DFT results

At the rev-vdW-DF2 level, S in Cmcm shows a mean atomic volume of 23.6 Å^3/atom. As measured, S (Fddd) has a volume of 26.15 Å³/atom (293 K, diffraction).

According to PET-OMat-S (machine-learned potential), Fe4Co3NiB4 in #38 has a mean atomic volume of 8.8 Å^3/atom.

According to HSE06, CdBi2O6 in #5 (using the ZnBi2O6 cell parameters) has a theoretical VBM–CBM gap of 0.43 eV.

According to r2SCAN, Y7Ir2Te2 in #44 ((010) plane strained biaxially by +0.5%) has a unit-cell parameter a of 3.987 Å, a lattice constant b of 15.67 Å, a c-axis lattice parameter of 9.575 Å, a crystallographic density Dx of 7.006 g cm⁻³, a ⟨dNN⟩ of 2.953 Å and a minimum first-shell distance around Ir of 2.861 Å.

At the HSE06 level, Fe2NiB in I-4 (+1% uniaxial strain along [001]) shows a magnetization M of 1.58 Bohr magnetons per atom.

At the HSE06 level, Ti2Nb2CrN5 in #166 (R-3m configuration, 29% heteroatomic pairs) shows a largest atomic spin magnetic moment of 2.427 μB.

According to optB88-vdW, Zr2NiRu in Pmc21 has an average DOS within approximately ±0.2 eV of the Fermi level of 0.585 states/eV per atom.

At the HSE06 level, SnCd2STe2 in P-3m1 shows a theoretical VBM–CBM gap of 0.00 eV.

According to EAM (force field), ZrPt7 in #225 has a mean atomic volume of 16.1 Å^3/atom.

According to PBEsol, ScGaGe in #63 has a mean atomic volume of 17.7 Å^3/atom.

According to LDA, InAl4NAs4 in #44 (using the GaAl4NAs4 cell parameters) has a theoretical VBM–CBM gap of 0.33 eV.

According to HSE06, Mg3Zn3S4Se2 in #156 (+2% [1-100] uniaxial strain) has a theoretical minimum direct band gap of 2.989 eV, a hole effective mass (harmonic mean over directions) of 0.505 m0, a strain energy per atom of 1.818 meV per atom and an axial stress under uniaxial loading (tensile positive) of 1.378 GPa.

According to r2SCAN, NbV2W9 in #71 has a longest W bond length in the first coordination shell of 3.207 Å.

According to PET-OMAD-S (machine-learned potential), Ti4O5 in #87 has a mean atomic volume of 9.8 Å^3/atom.

At the r2SCAN level, TaMoNiAl in #216 shows an average DOS within approximately ±0.2 eV of the Fermi level of 0.343 states/eV per atom and a mean magnitude of the group velocity on the Fermi surface of 2.244 10⁵ m/s.

At the vdW-DF-cx level, Zr3W3C5 in #8 shows an average DOS within approximately ±0.4 eV of the Fermi level of 0.378 states/eV per atom.